## rhombohedral Al6Ag in R-3, rhombohedral
r²SCAN results
average DOS within approximately ±0.4 eV of the Fermi level: 0.355 states/eV per atom

## WMoIn2As2 in C2/m, (100) surface, 9.3 Å film
r²SCAN results
average DOS within approximately ±0.2 eV of the Fermi level: 0.695 states/eV per atom

## TiPdSi2 in Pmn21, (100) surface, 9.8 Å film
LDA results
vacuum work function: 4.56 eV

## half-Heusler MnIrSb
BLYP results
average DOS within approximately ±0.4 eV of the Fermi level: 0.443 states/eV per atom
spin polarization near the Fermi level: 50.77 %
largest single-site spin moment (m_max): 3.327 Bohr magnetons

## GeSnO4 in P21
MACE-MPA-0 (machine-learned potential) results
volume: 18.2 Å³/atom

## aluminum antimonide, (110)-cut slab, film thickness ~8 Å
revPBE results
average DOS within approximately ±0.2 eV of the Fermi level: 0.400 states/eV per atom

## Al2SeS in P-3m1
r²SCAN results
remark: doubtful: it includes the strain energy of another functional's geometry
E_form: -0.92 eV atom⁻¹

## tetragonal BiSnSr2P2 in P4mm, tetragonal
r²SCAN+SOC results
calculated Eg: 0.00 eV

## Hf2TaC3 in Immm
rev-vdW-DF2 results
volume: 11.9 Å³/atom

## orthorhombic MoTi3N2 in Imm2, orthorhombic, (100) surface, 8.3 Å slab
r²SCAN results
vacuum work function: 3.59 eV

## Cu2Ga2SeS3 in I4/mmm
r²SCAN results
remark: doubtful: the cell and its end members may not have kept one structure
mixing energy relative to CuGaSe2 and CuGaS2 in the P4/mmm structure: 21.12 meV atom⁻¹

## rhombohedral Sn2Pb3SSe4 in R3m, rhombohedral
HSE results
calculated smallest valence-to-conduction band gap at the same k-point: 0.402 eV

## palmierite-type Sr3P2O8, neutral Sr vacancy (6-fold site), 52-site supercell
LAK results
calculated largest Eg near the Fermi energy: 6.459 eV
calculated energy separation between the highest filled and lowest empty states: 0.032 eV

## rhombohedral ordered Ge1.5Si1.5N4 in R3, rhombohedral, neutral N vacancy (next to 2 Ge and 1 Si), 28-site supercell
AM05 results
remark: doubtful
total spin moment per cell: 0.431 Bohr magnetons
largest single-site spin moment (m_max): 0.066 Bohr magnetons

## Fe5Co in Cmmm, (010) surface, 6.0 Å film
GGA-PBE results
calculated Eg: 0.00 eV

## orthorhombic silicon diselenide in Ibam, orthorhombic
PBE+D3(BJ) results
a-axis length: 5.853 angstrom
b: 9.438 angstrom
lattice parameter c: 5.842 angstrom
expt.: a = 5.998, b = 9.669, c = 5.851 Å (diffraction, on the paper's own axes)